PtNi5Si6 (Pmm2, no. 25) by mBEEF → average DOS within approximately ±0.4 eV of the Fermi level 0.254 states/eV per atom
PbCd3SeTe3 (Pmm2), +0.5% biaxial strain in the (001) plane by PET-OMat-S (machine-learned potential) → V/N 37.6 Å³/atom
Sn4SSe3 (C2/m, no. 12) by MS0 → V/N 26.4 Å³/atom
Ti3Cu (Pm-3m, no. 221) by SevenNet-0 (machine-learned potential) → V/N 15.7 Å³/atom; vs observed: Ti3Cu (P4/mmm): volume = 15.53 Å³/atom (diffraction)
Sc3Ru2Ga (P4/mmm, no. 123) by TM → formation enthalpy -0.61 eV/atom
CrPt12Zn3 (P4/mmm, no. 123) by DFT-PBEsol → a-axis lattice constant 3.869 angstrom, c 15.47 angstrom, D_calc 18.56 g/cm3, avg. NN distance r_NN 2.717 angstrom
MnNi3 (I4/mmm, no. 139) by DFT-r2SCAN (remark: doubtful) → formation enthalpy -0.18 eV/atom
AgRh2CoAl4 (R-3m, no. 166) by MACE-MPA-0 (machine-learned potential) → V/N 13.7 Å³/atom